Q: What does GGA-PBEsol give for a neutral vacancy on the Si sublattice in GeSi2O6 (C2, No. 5) (36 atoms/cell)?
A: The avg. 1NN radial relaxation around the defect (+ outward, − inward) is -0.103 Å and the max. displacement of host atoms is 0.502 Å.

Q: What does GGA-PBE give for CaLa5 (C2/m)?
A: The unit-cell edge length a is 19.59 Å, the cell length b is 3.753 Å, the lattice parameter c is 6.556 Å, the volumetric mass density is 5.367 g/cm³, the avg. NN distance rNN is 3.703 Å and the interaxial angle β in the conventional cell is 109.4 degrees.

Task: estimate the PBE0@PBE result for NaBiF4 (R-3m, No. 166).
Answer: calculated smallest direct gap 6.735 eV

Q: What does GGA-PBE give for InZnSiN3 (Cc, No. 9)?
A: The CBM effective mass is 0.23 m_e.

Task: estimate the PW91 result for the (0001) surface of hcp Co (P63/mmc) (10.1 Å film) (remark: doubtful: it includes the strain energy of another functional's geometry).
Answer: surface energy per unit area 2.13 J m⁻²
As measured, Co (β (HCP), P63/mmc) has a mean surface energy of 2.1 J/m².

Task: estimate the r²SCAN result for Ge substituting for Al (site 2 of 2) in ZnAl2Se4 (I-4) (10% Ge).
Answer: unit-cell edge length a 5.593 Å, lattice parameter c 10.93 Å, average of the 4 shortest interatomic distances from the doping site 2.545 Å and change in cell volume per atom 1.035 %

Task: estimate the GGA-PBEsol result for a (001) slab of rutile VO2 (7.0 Å slab).
Answer: avg. NN distance rNN 1.820 Å, slab thickness d between the centres of the outermost atoms 5.594 Å and closest atom–atom distance 1.758 Å

Task: estimate the AM05 result for NaBiSSe (R3m, No. 160).
Answer: volume 25.7 Å^3/atom

Task: estimate the PBE+D3(BJ) result for a neutral vacancy on the Si sublattice in beta-Si3N4 (28 atoms/cell) (remark: doubtful: the moment doesn't fit the electron count, so bands are partly filled on this k-mesh).
Answer: net magnetic moment of the simulation cell (spin only) 3.796 μB and largest local magnetic moment (spin contribution) 0.655 μB

Q: What does GGA-PBE give for a neutral vacancy on the Co sublattice in NbCoSn (I-4m2, No. 119) (referenced to the elemental phases, 24 atoms per supercell, biaxial ε∥ = -1.5% in (001)) (remark: doubtful: it includes the strain energy of another functional's geometry)?
A: The energy of formation is 2.17 eV.

Q: What does GGA-PBEsol give for SnHf2SiO8 (Imm2)?
A: The unit-cell edge length a is 6.542 Å, the cell length b is 6.641 Å and the lattice parameter c is 6.170 Å.

Task: estimate the GGA-PBEsol result for a neutral Zn antisite on the Si site in Cu2ZnSiSe4 (I-4, No. 82) (32 atoms/cell).
Answer: avg. 1NN radial relaxation around the defect (+ outward, − inward) 0.090 Å and max. displacement of host atoms 0.112 Å

Q: What does MACE-MPA-0 (machine-learned potential) give for InGaAl2O6 (Cm)?
A: The ΔHf is -2.46 eV per atom.

Task: estimate the r2SCAN+D3(BJ) result for a 2D sheet of GaS (P6_3mc, No. 186) (3-layer-thick film).
Answer: EA 3.89 eV

Task: estimate the DFT-LDA result for Ga substituting for Zn in ZnGePAs (R3m) (1 in 7).
Answer: energy of substitution -0.35 eV

Q: What does revPBE give for a neutral In vacancy in MgInAlO4 (R3m) (28-atom cell)?
A: The net magnetic moment of the simulation cell (spin only) is 3 μB and the largest local magnetic moment (spin contribution) is 0.603 μB.

Task: estimate the GGA-PBE result for CuPt-ordered In0.5Al0.5P.
Answer: volume 23.5 Å^3/atom

Task: estimate the PBE+D3(BJ) result for BiInSe3 (R3m).
Answer: calculated smallest direct gap 0.769 eV

Task: estimate the GGA-PBE result for the (11-20) surface of Si2CGe (P3m1) (8.5 Å film).
Answer: work function φ 4.25 eV

Q: What does r2SCAN+D3(BJ) give for a (110) slab of SrCaSbI (P4/mmm, No. 123) (16.5 Å slab)?
A: The calculated smallest direct gap is 0.585 eV.

Task: estimate the GGA-PBEsol result for a (100) slab of Na2LiTe3 (Cmcm, No. 63) (21.1 Å slab).
Answer: electronic density of states near the Fermi level (within about 0.2 eV) 0.377 states/eV per atom

Q: What does GGA-PBEsol give for Pd substituting for Cu in CuAgGa2Se4 (I-4) (1 in 4)?
A: The net magnetic moment of the simulation cell (spin only) is 0.931 μB and the largest local magnetic moment (spin contribution) is 0.369 μB.

Task: estimate the GGA-PBEsol result for a Te-on-As substitution (next to 3 Mg and 1 Sn) in MgSnAs2 (R3m, No. 160) (site fraction 1/14).
Answer: electronic density of states near the Fermi level (within about 0.4 eV) 0.138 states/eV per atom

Q: What does SevenNet-l3i5 (machine-learned potential) give for ordered Ge0.5SiSn0.5C (P3m1, No. 156)?
A: The bulk elastic modulus is 123 GPa.

Task: estimate the r²SCAN result for a (100) slab of CoPdSi2 (P2_1, No. 4) (4.6 Å slab).
Answer: work function φ 4.75 eV

Q: What does GGA-PBEsol give for neutral H at an interstitial site in HfGeO4 (Cmmm, No. 65) (24-atom supercell, referenced to the pure elements)?
A: The energy of formation is 0.46 eV.

Q: What does optB88-vdW give for AlAs (Cmc2_1, No. 36)?
A: The calculated band gap is 1.76 eV.
Experiment gives AlAs (F-43m) a band gap of 2.16 eV (298 K).

Task: estimate the HSE06@PBE result for a (10-10) slab of wurtzite AlP (P6_3mc, No. 186) (16.7 Å slab).
Answer: EA 3.60 eV

Task: estimate the PBE+D3(BJ) result for a 2D sheet of hexagonal GaTe (P6_3/mmc, No. 194) (1 layer thick).
Answer: calculated band gap 1.54 eV
Experiment gives GaTe (P63/mmc) a smallest direct gap of 1.45 eV (film, optical transmission).

Task: estimate the r2SCAN+D3(BJ) result for a Sb-on-Se substitution (site 3 of 3) in ordered SnSe1.75S0.25 (P3m1, No. 156) (site fraction 1/21).
Answer: net magnetic moment of the simulation cell (spin only) 1 μB and largest local magnetic moment (spin contribution) 0.204 μB

Q: What does GGA-PBE give for ordered Si0.5Ge0.375Sn0.125 (R3m, No. 160)?
A: The unit-cell edge length a is 4.042 Å and the lattice parameter c is 39.63 Å.

Task: estimate the DFT-LDA result for neutral Li at an interstitial site in RuTe2 (Pa-3, No. 205) (supercell of 24 atoms, under tellurium-rich conditions) (remark: doubtful: it includes the strain energy of another functional's geometry).
Answer: energy of formation 0.45 eV